Q: What does GGA-PBEsol give for Ga2PSb [C2/m]?
A: The cell volume per atom is 19.7 A^3/atom.

Q: What does rigid-ion Morse (force field) give for B1 ZnO?
A: The cell volume per atom is 9.1 A^3/atom.
When ZnO (P63mc) is measured, the volume is 11.90 Å³/atom (298 K, diffraction).

Task: estimate the r2SCAN meta-GGA result for Zn4SSeTe2 [P-4m2].
Answer: cell volume per atom 24.7 A^3/atom

Q: What does r2SCAN meta-GGA give for SrSnS2 [P21/m]?
A: The cell volume per atom is 26.8 A^3/atom.

Q: What does PET-MAD-S 1.6 (machine-learned potential) give for Hf2InB2 [Cmmm] (remark: doubtful: it relaxed to a cell whose proportions differ from the given one's by over 8%)?
A: The cell volume per atom is 15.2 A^3/atom.

Task: estimate the r2SCAN meta-GGA result for LuScCF2 [C2/m].
Answer: cell volume per atom 12.9 A^3/atom

Q: What does PET-OMat-S (machine-learned potential) give for BeZnCd8S4Te6 [Pm]?
A: The cell volume per atom is 30.0 A^3/atom.

Q: What does PET-OMAD-S (machine-learned potential) give for HfZrSi2 [P4/mmm]?
A: The cell volume per atom is 18.8 A^3/atom.

Task: estimate the r²SCAN+D3(BJ)-ATM result for In3GaP2Sb2 [R3m].
Answer: cell volume per atom 28.4 A^3/atom

Task: estimate the PET-OMat-S (machine-learned potential) result for Sc6AgTe2 [P-62m].
Answer: cell volume per atom 22.9 A^3/atom
Experiment gives Sc6AgTe2 (Pnma) a volume of 23.34 Å³/atom (diffraction).

Q: What does GGA-PBEsol give for MoNiAu2 [P4mm]?
A: The cell volume per atom is 14.8 A^3/atom.

Q: What does DFT-LDA give for Cu4SnGeTe6 [Cm]?
A: The cell volume per atom is 26.7 A^3/atom.

Q: What does GGA-PBEsol give for Ag3AuAl2 [Amm2]?
A: The cell volume per atom is 16.0 A^3/atom.

Task: estimate the PET-MAD-S 1.6 (machine-learned potential) result for In2SbSe [C2/m].
Answer: cell volume per atom 26.5 A^3/atom

Task: estimate the HSE06 hybrid DFT result for Ag7In3 [C2/m].
Answer: cell volume per atom 19.0 A^3/atom

Q: What does MACE-MPA-0 (machine-learned potential) give for VMnCoPt [P-1]?
A: The cell volume per atom is 13.0 A^3/atom.

Q: What does EAM (force field) give for Ti3Co2Cu [P-3m1]?
A: The cell volume per atom is 14.3 A^3/atom.

Task: estimate the r²SCAN+rVV10 result for Zr5FePt2 [Pbam].
Answer: cell volume per atom 19.6 A^3/atom

Task: estimate the r2SCAN meta-GGA result for Sr4Cu3NiGe2Si2 [Fmm2].
Answer: cell volume per atom 21.9 A^3/atom

Q: What does MACE-MPA-0 (machine-learned potential) give for Nb2IrCo3 [P63/mmc]?
A: The cell volume per atom is 13.6 A^3/atom.

Q: What does GGA-PBEsol give for Sc4TiIr5 [P4/mmm]?
A: The cell volume per atom is 15.9 A^3/atom.

Task: estimate the r²SCAN+D3(BJ)-ATM+SOC result for CsIBr [Cm].
Answer: cell volume per atom 51.8 A^3/atom

Q: What does SevenNet-0 (machine-learned potential) give for Sc6Al2O [Fm-3m]?
A: The cell volume per atom is 18.6 A^3/atom.

Q: What does GFN1-xTB (tight binding) give for SnSi4CGe4 [P1]?
A: The cell volume per atom is 20.6 A^3/atom.